Simulation summary

Formula; Symmetry; Case; Theory; Remark; Calculated band-gap energy [eV]; expt.
ZrCuGe; P4/nmm, No. 129; -; DFT (PBEsol); -; 0.0; -
In3AlGa2P3Sb3; P31m; P31m order with 67% unlike pairs; N12; doubtful: the gap is so narrow that the bands may be crossed or inverted; 0.1; -
Mg3CuN; Pm-3m; -; r2SCAN meta-GGA; -; 0.0; -
La3CdO4; Pm-3m, No. 221; -; r2SCAN meta-GGA; -; 0.0; -
CaAt2 (calcium astatide); P-3m1, No. 164; -; HSE06+D3; -; 3.9; -
TiVFeCo; F-43m, No. 216; under biaxial strain of +1.6% in the (001) plane; TASK; doubtful; 0.0; -
Ge2H4O2SSe; Pc, No. 7; -; DFT (PBEsol); -; 2.1; -
Au8AgSn2; C2/m, No. 12; -; SG4; -; 0.0; -
ordered GaTe0.5Se0.5; P-6m2, No. 187; -; GW (G0W0 from r²SCAN); -; 1.5; GaTe0.5Se0.5 (alloy, monoclinic, C2/m): band gap = 1.8 eV (nanostructure, photoluminescence)
CrBi4Te7; C2/m, No. 12; -; DFT-LDA; -; 0.0; -
CrAs2; P63/mmc; -; DFT (PBEsol); -; 0.0; -
Hf3Fe2Cu; P4/mmm, No. 123; -; PBEsol+SOC; -; 0.0; -
Mg2Ti4CN; P-3m1; on the lattice of Mg2Zr4CN; HSE06 hybrid DFT; -; 0.0; -
Nb4O5; P42/nmc, No. 137; under biaxial strain of +1.2% in the (100) plane; PBEsol+DMFT; -; 0.0; -
Bi2ScSbTe6; Pm, No. 6; -; r²SCAN0; -; 1.7; -
Hf3Zr2NbN6; P3m1, No. 156; -; r2SCAN meta-GGA; -; 0.0; -